Q: What does r2SCAN+rVV10 give for Cd3HgZn4S8 [Pm]?
A: The calculated widest gap near the Fermi level is 1.410 eV and the calculated gap between filled and empty levels is 1.410 eV.

Q: What does DD-r2SCANH give for delafossite AlAgO2 [R-3m]?
A: The calculated widest gap near the Fermi level is 3.167 eV and the calculated gap between filled and empty levels is 3.167 eV.
In the lab, it shows a band gap of 3.2 eV (3-layer polytype, powder, diffuse reflectance).

Task: estimate the LDA (VWN) result for Sn substituting for Al in Rb2NaAlH6 [Fm-3m] (1 in 4).
Answer: calculated widest gap near the Fermi level 0.981 eV and calculated gap between filled and empty levels 0.000 eV

Task: estimate the HISS result for a neutral Ga-on-Sc antisite defect (site 1 of 3) in GaSc3Mg2O8 [Cm] (calculated in a cell of 28 atoms).
Answer: calculated widest gap near the Fermi level 5.308 eV and calculated gap between filled and empty levels 5.308 eV

Task: estimate the r2SCAN result for IrCuGeS4 [Imma].
Answer: calculated widest gap near the Fermi level 0.762 eV and calculated gap between filled and empty levels 0.762 eV

Task: estimate the HISS result for a free-standing 2D crystal of YSiTe3.
Answer: calculated widest gap near the Fermi level 2.028 eV and calculated gap between filled and empty levels 2.028 eV

Task: estimate the HSE06 result for Si-site Sn in stannite-type ZnCu2SiTe4 (substitution level 1/4).
Answer: calculated widest gap near the Fermi level 0.819 eV and calculated gap between filled and empty levels 0.819 eV
As measured, undoped ZnCu2SiTe4 (tetragonal, I-42m) has a band gap of 1.47 eV.

Task: estimate the HSE06 result for ZnSc2O4 [R3m].
Answer: calculated widest gap near the Fermi level 5.232 eV and calculated gap between filled and empty levels 5.232 eV

Task: estimate the HSE06 result for Al5Ga3P7As [R3m].
Answer: calculated widest gap near the Fermi level 2.115 eV and calculated gap between filled and empty levels 2.115 eV

Task: estimate the LDA result for SnSi3 [P1].
Answer: calculated widest gap near the Fermi level 0.254 eV and calculated gap between filled and empty levels 0.254 eV

Q: What does HISS give for Sn-site vanadium in SnGa2ZnN4 [Pmm2] (substitution level 1/4) (remark: doubtful)?
A: The calculated widest gap near the Fermi level is 2.125 eV.

Q: What does HSE06+D3(BJ) give for SeO2 [Pmc21]?
A: The calculated widest gap near the Fermi level is 4.764 eV and the calculated gap between filled and empty levels is 4.764 eV.

Task: estimate the HSE06 result for a neutral Rb interstitial in RbCuC2 [P42/mmc] (32-atom cell).
Answer: calculated widest gap near the Fermi level 3.005 eV and calculated gap between filled and empty levels 0.000 eV

Task: estimate the r2SCAN result for O-site H (site 2 of 4) in TiYSi2O7 [C2] (doped with 14.3% hydrogen).
Answer: calculated widest gap near the Fermi level 3.562 eV and calculated gap between filled and empty levels 0.987 eV

Q: What does HSE06 give for Bi-site Ru in Bi2SrO6 [P-31m] (doped with 12.5% ruthenium)?
A: The calculated widest gap near the Fermi level is 2.247 eV, the calculated gap between filled and empty levels is 2.247 eV, the net spin moment of the cell is 3 μB and the largest spin moment on one atom is 1.789 μB.
Measurements on undoped Bi2SrO6 (P-31m) find an optical gap of 2.0 eV (diffuse reflectance).

Task: estimate the HSE06 result for Pb-site Au in Hf2PbSrO6 [Amm2] (substitution level 1/4).
Answer: calculated widest gap near the Fermi level 2.062 eV, calculated gap between filled and empty levels 2.062 eV, net spin moment of the cell 1 μB and largest spin moment on one atom 0.548 μB

Task: estimate the HSE06 result for Cl-site Br in CsClF6 [R-3m] (substitution level 1/4).
Answer: calculated widest gap near the Fermi level 4.375 eV and calculated gap between filled and empty levels 4.375 eV

Q: What does LAK give for Al3GaP2As2 [Amm2]?
A: The calculated widest gap near the Fermi level is 1.954 eV and the calculated gap between filled and empty levels is 1.954 eV.

Task: estimate the TPSS result for H2MnP2O7 [C2/c].
Answer: calculated widest gap near the Fermi level 2.789 eV and calculated gap between filled and empty levels 2.789 eV

Task: estimate the r2SCAN result for a neutral Ga monovacancy (site 5 of 5) in Ga5InAs3Sb3 [Pmm2] (calculated in a cell of 24 atoms).
Answer: calculated widest gap near the Fermi level 0.265 eV and calculated gap between filled and empty levels 0.000 eV

Task: estimate the DD-r2SCANH result for SnGeSi4 [I-4m2].
Answer: calculated widest gap near the Fermi level 0.774 eV and calculated gap between filled and empty levels 0.774 eV

Q: What does r2SCAN give for a neutral Ca-on-Rb antisite in Rb2CaNiF6 [Fm-3m] (30-atom cell)?
A: The calculated widest gap near the Fermi level is 1.818 eV and the calculated gap between filled and empty levels is 0.000 eV.

Q: What does HSE06 give for In4GaBAs6 [P1]?
A: The calculated widest gap near the Fermi level is 0.302 eV and the calculated gap between filled and empty levels is 0.302 eV.

Task: estimate the HSE06 result for In substituting for Si (site 2 of 3) in Sn3Si5Ge8 [I-4] (1 in 10).
Answer: calculated widest gap near the Fermi level 0.501 eV and calculated gap between filled and empty levels 0.000 eV